Calculated properties

Experimentally, unstrained As3Sr2Zn2 (C2/m) has a volume of 23.86 Å³/atom (173 K, diffraction). Calculations on As3Sr2Zn2 (space group #12) (-3.6% equibiaxial strain in (001)) with PET-OMAD-S (machine-learned potential) yield a V/N of 22.3 Å3/atom.
With DFT (r2SCAN), we obtain for In3Al5PAs7 (space group Pm) a V/N of 24.5 Å3/atom.
With PET-OMat-S (machine-learned potential), we obtain for Al5IrNi3Ru (space group #2) (P-1 ordered phase, 33% dissimilar pairs) a V/N of 13.8 Å3/atom.
Calculations on AgMg4Pt2 (space group #166) (-2.4% equibiaxial strain in (0001)) with DFT (PBEsol) yield a V/N of 17.4 Å3/atom.
When C18H10Cl2O2S2 (P-1) is measured, the volume is 11.20 Å³/atom (130 K, diffraction). With r2SCAN+D3(BJ), we obtain for C18H10Cl2O2S2 (space group #2) a V/N of 11.0 Å3/atom.
Calculations on AgGeRh2 (space group #123) (P4/mmm ordered phase, 33% dissimilar pairs) with DFT (PBEsol) yield a V/N of 14.4 Å3/atom.
Calculations on As3Be4Cs (space group #123) with r2SCAN+D4 yield a V/N of 18.7 Å3/atom.
Calculations on Cu7S5SeTe (space group #160) (pressure: 3 GPa) with DFT (PBEsol) yield a V/N of 17.5 Å3/atom.